First-principles data

DFT-PBE gives VFe2Rh [R-3m] an average volume per atom of 12.1 Å^3/atom. DFT-PBE gives ordered Ba$_{0.5}$Sr$_{0.5}$ZrO$_{3}$ [P4/mmm] (at 8 GPa) an average volume per atom of 14.2 Å^3/atom. PBE+D3(BJ) predicts that ordered W$_{0.5}$Mo$_{0.5}$S$_{0.75}$Se$_{1.25}$ [P3m1] (at 2 GPa) has an average volume per atom of 18.2 Å^3/atom. DFT-PBE predicts that ordered Ge$_{0.5}$Si$_{0.5}$O$_{2}$ [C2] (at 12 GPa) has an average volume per atom of 12.2 Å^3/atom. PET-OMat-S (machine-learned potential) gives Cs$_{2}$PdC$_{2}$ [P$\bar{3}$m1] an average volume per atom of 30.4 Å^3/atom. Experimentally, it has a volume of 29.02 Å³/atom (diffraction). PET-OMAD-S (machine-learned potential) gives AgCu2 [P-3m1] an average volume per atom of 13.3 Å^3/atom. DFT-PBEsol gives AgCuAu$_{2}$Sn$_{2}$ [Cmcm] (-1.2% biaxial strain in the (001) plane) an average volume per atom of 18.6 Å^3/atom. DFT-r2SCAN predicts that WMo$_{2}$Si$_{6}$ [C222] (-2.4% uniaxial strain along [001]) has an average volume per atom of 13.2 Å^3/atom.